{"formula": "rhombohedral cadmium iodide (CdI2)", "sg": "R-3m, No. 166", "measured": "CdI2 (CdI2 type, P-3m1): bulk modulus 18.04 GPa (298 K, isothermal, Hill average from single-crystal constants, Brillouin scattering)", "xc": "DFT-LDA", "bulk modulus [GPa]": 22}
{"formula": "γ-silicon nitride", "measured": "band gap 5.05 eV", "xc": "r2SCAN+D3(BJ)", "calculated smallest direct gap [eV]": 4.033}
{"formula": "hexagonal LaNi2Si3", "sg": "P6/mmm, No. 191", "case": "(0001)-plane biaxial strain: +0.8%", "xc": "DFT (PBE)", "density of states within about 0.2 eV of the Fermi level [states/eV per atom]": 0.473}
{"formula": "zinc-blende CdTe", "sg": "F-43m", "case": "+3.6% uniaxial strain along [001]", "xc": "DFT (PBEsol)", "energy relative to the unstrained cell [meV/atom]": 3.464, "uniaxial stress, positive in tension [GPa]": 0.976}
{"formula": "purple plague (AuAl2)", "measured": "Debye temperature 192 K (from 197Au recoil-free fraction, Mössbauer recoil-free fraction)", "xc": "SevenNet-0 (machine-learned potential)", "longitudinal speed of sound in a polycrystal [km/s]": 4.188, "transverse speed of sound in a polycrystal [km/s]": 1.554, "elastic Debye temperature [K]": 198.3}
{"formula": "AgNaBr2", "sg": "R-3m", "xc": "DFT (PBEsol)", "lowest optical phonon at the zone centre (negative if imaginary) [cm⁻¹]": 62.57, "mean electronic relative permittivity": 4.145, "long-wavelength refractive index (mean over directions)": 2.036, "birefringence (extraordinary less ordinary index)": -0.092}
{"formula": "PbSi5C6", "sg": "P3m1", "xc": "PET-OMat-S (machine-learned potential)", "volume [Å³ per atom]": 11.7}
{"formula": "orthorhombic Sr6SiGeO2", "sg": "Pmma, No. 51", "case": "(001)-plane biaxial strain: +2.4%", "xc": "DFT (PBE)", "energy relative to the unstrained cell [meV/atom]": 8.174, "mean in-plane stress, positive in tension [GPa]": 2.024}
{"formula": "lead tetrafluoride (PbF4)", "case": "2D sheet", "xc": "r2SCAN+SOC", "ionization energy [eV]": 11.03}
{"formula": "NbMoCo6", "sg": "P-6m2", "xc": "DFT (r2SCAN)", "density of states within about 0.2 eV of the Fermi level [states/eV per atom]": 0.509, "spin polarisation near the Fermi level [%]": -18.33, "largest spin moment on one atom [μB]": 0.776}
{"formula": "tetragonal LuBiTi2O6", "sg": "P4/mmm, No. 123", "case": "at 6 gigapascals", "xc": "DFT (r2SCAN)", "density of states within about 0.2 eV of the Fermi level [states/eV per atom]": 0.595}
{"formula": "orthorhombic platinum silicide", "sg": "Pnma, No. 62", "case": "at 6 gigapascals", "measured": "PtSi (B31, Pnma) at ambient pressure: band gap 0 eV (a metal, no gap)", "xc": "DFT-LDA", "calculated band gap [eV]": 0.00}
{"formula": "tetragonal WNi", "sg": "P4/mmm, No. 123", "xc": "DFT (PBEsol)", "density of states within about 0.2 eV of the Fermi level [states/eV per atom]": 0.895, "mean Fermi velocity [10⁵ m/s]": 4.249}
{"formula": "hexagonal CoNi4Cu5", "sg": "P-6m2, No. 187", "xc": "EAM (force field)", "lowest optical phonon at the zone centre (negative if imaginary) [cm⁻¹]": 36.12}
{"formula": "rhombohedral CoTiAl2", "sg": "R3m, No. 160", "xc": "EAM (force field)", "remark": "doubtful: it relaxed to a cell whose proportions differ from the given one's by over 8%", "bulk modulus [GPa]": 91}
{"formula": "bismuth telluride (Bi2Te3)", "case": "2D sheet", "xc": "SCAN", "electron affinity [eV]": 4.49}
{"formula": "hexagonal ReMoO6", "sg": "P6/mmm, No. 191", "case": "(10-10)-plane biaxial strain: +3%", "xc": "DFT (PBEsol)", "remark": "doubtful", "density of states within about 0.4 eV of the Fermi level [states/eV per atom]": 0.246, "energy relative to the unstrained cell [meV/atom]": 35.47}
{"formula": "monoclinic Cd2Zn2STe3", "sg": "Cm, No. 8", "xc": "PBE0@PBE", "calculated smallest direct gap [eV]": 2.023}
{"formula": "platinum disulfide (PtS2)", "case": "2D sheet, in the PtSe2 lattice", "xc": "WC", "electron affinity [eV]": 4.87}
{"formula": "Mg2HgIn2Pb", "sg": "Pm", "xc": "MACE-MPA-0 (machine-learned potential)", "bulk modulus [GPa]": 35}
{"formula": "CuAu-ordered Ga2PAs", "sg": "P-4m2", "case": "-0.5% uniaxial strain along [001]", "xc": "DFT (PBEsol)", "remark": "doubtful", "static dielectric constant": 14.2}
{"formula": "orthorhombic PtCoPd", "sg": "Imm2, No. 44", "xc": "DFT (PBEsol)", "density of states within about 0.2 eV of the Fermi level [states/eV per atom]": 0.931, "mean Fermi velocity [10⁵ m/s]": 3.451, "spin polarisation near the Fermi level [%]": -53.81, "largest spin moment on one atom [μB]": 1.968}
{"formula": "InBiPI", "case": "2D sheet", "xc": "DFT (PBEsol)", "mean in-plane Young's modulus of the sheet [N/m]": 46.24}
{"formula": "monoclinic Si2GeC", "sg": "Cm, No. 8", "case": "[010] axis strained uniaxially by +1%", "xc": "MACE-MPA-0 (machine-learned potential)", "remark": "doubtful: it relaxed to a cell whose proportions differ from the given one's by over 8%", "energy relative to the unstrained cell [meV/atom]": 0.454, "uniaxial stress, positive in tension [GPa]": 0.955}